DFT results

1. orthorhombic TlNiPd (Pnma): DFT-PBE magnetic moment per atom 0.00 μB/atom
2. rhombohedral scandium oxide (Sc2O3) (R-3): DFT-PBEsol single-crystal elastic constant C33 205.8 GPa, single-crystal elastic constant C44 68.30 GPa, isotropic Poisson ratio (VRH) 0.264, aggregate compressional wave velocity V_P 8.337 km s⁻¹, v_t (polycrystal) 4.720 km s⁻¹, elastic Debye temperature θ_D 680.0 K; vs expt.: Sc2O3 (Ia-3): Poisson's ratio 0.288 (polycrystal, 99.8% dense, ultrasonic pulse-echo), longitudinal speed of sound 8.803 km/s (polycrystal, 99.8% dense, ultrasonic pulse-echo), transverse speed of sound 4.8 km/s (at room temperature, by ultrasonic pulse-echo, on a polycrystal)
3. trigonal lanthanum aluminate (LaAlO3) (P3m1): LAK (remark: doubtful: it includes the strain energy of another functional's geometry) formation energy -3.03 eV atom⁻¹; vs expt.: La2Al2O6 (R-3c): formation enthalpy -3588 kJ/mol (298 K)
4. tetragonal CdBe3O4 (I-42m): DFT (r2SCAN) computed bandgap energy 3.66 eV
5. MgZnHgTe3 (C222): DFT-PBEsol electron band mass 0.07 mₑ
6. t-selenium: DFT (LDA) (remark: doubtful: it relaxed to a cell whose proportions differ from the given one's by over 8%) single-crystal elastic constant C33 117.7 GPa, single-crystal elastic constant C44 47.90 GPa, isotropic Poisson ratio (VRH) 0.232, aggregate compressional wave velocity V_P 3.577 km s⁻¹, v_t (polycrystal) 2.114 km s⁻¹, elastic Debye temperature θ_D 245.1 K; vs expt.: C33 83.6 GPa (at room temperature, on a single crystal), C44 18.3 GPa (single crystal), Poisson's ratio 0.27 (trigonal, isotropic value calculated from elastic data), longitudinal speed of sound 3350 m/s (293 K), Debye temperature 152 K; Se (amorphous): transverse speed of sound 0.96 km/s (290 K)
7. orthorhombic aluminum titanate (Al2TiO5) (Cmc21), +2% [010] uniaxial strain: rigid-ion Morse (force field) cell volume per atom 10.2 Å3/atom
8. trigonal GaInBSb3 (P3m1): PET-OMAD-S (machine-learned potential) G_VRH 24.79 GPa, Young's modulus E in the Hill approximation 64.59 GPa, single-crystal elastic constant C11 81.48 GPa, single-crystal elastic constant C12 35.87 GPa, single-crystal elastic constant C13 34.46 GPa, single-crystal elastic constant C33 126.7 GPa
9. orthorhombic GaIn2N2As (Imm2): SCAN (remark: doubtful: it includes the strain energy of another functional's geometry) formation energy -0.15 eV atom⁻¹
10. tetragonal MgSnO2 (P4mm): vdW-DF formation energy -1.97 eV atom⁻¹
11. tetragonal Ni6CoMn (P4/mmm), (001) in-plane biaxial strain of -1.6%: DFT-PBEsol magnetic moment per atom 1.07 μB/atom
12. trigonal Mo2Zr3HfN6 (P-3m1), (11-20) in-plane biaxial strain of -1%: DFT-PBEsol computed bandgap energy 0.00 eV